Calculated properties

Crystal & Space group & Case & Functional & Result & measured \\
\hline
zinc-blende ZnS & - & - & Stillinger-Weber (force field) & volume 19.7 Å³ per atom & volume 19.78 Å³/atom (diffraction) \\
cubic gallium(III) phosphide & - & biaxially strained by -0.75% in the (001) plane & DFT-r2SCAN & hole mass (harmonic mean over directions) 0.227 m_e; energy relative to the unstrained cell 1.082 meV/atom; mean in-plane stress, positive in tension -1.154 GPa & unstrained GaP (F-43m): hole mass 0.5 m_e (mean value) \\
wurtzite carborundum & - & biaxially strained by +3% in the (0001) plane & EDIP (force field) & energy relative to the unstrained cell 28.24 meV/atom; mean in-plane stress, positive in tension 14.04 GPa & - \\
zinc-blende ZnSe & F-43m & +2% biaxial strain parallel to (111), zero out-of-plane strain & DFT-PBEsol & lowest optical phonon at the zone centre (negative if imaginary) 194.4 cm⁻¹ & - \\